Computed values

When Pd (Fm-3m) is measured, the volume is 14.75 Å³/atom (diffraction). When Pd in Im-3m is calculated with SevenNet-l3i5 (machine-learned potential), the cell volume per atom is 16 Å^3/atom.
Experimentally, unstrained Si3N4 (phase not stated) has a refractive index of 2.1 (crystalline). When γ-Si₃N₄ (+3% (111) biaxial strain) is calculated with r²SCAN, the threshold energy for strong absorption (10 per micrometer) is 6.027 eV, the R(589 nm) is 15.06 %, the index of refraction at 589 nm is 2.268, the optical extinction coefficient at a wavelength of 589 nm is 0.000, the index of refraction at 193 nm is 2.900 and the optical extinction coefficient at a wavelength of 193 nm is 0.254.
We ran PBEsol on Y₂SiSe in R-3m, no. 166 and found that its cell volume per atom is 24 Å^3/atom.
When Y₄NO₃ in Pm-3m, no. 221 is calculated with LDA, the cell volume per atom is 13 Å^3/atom.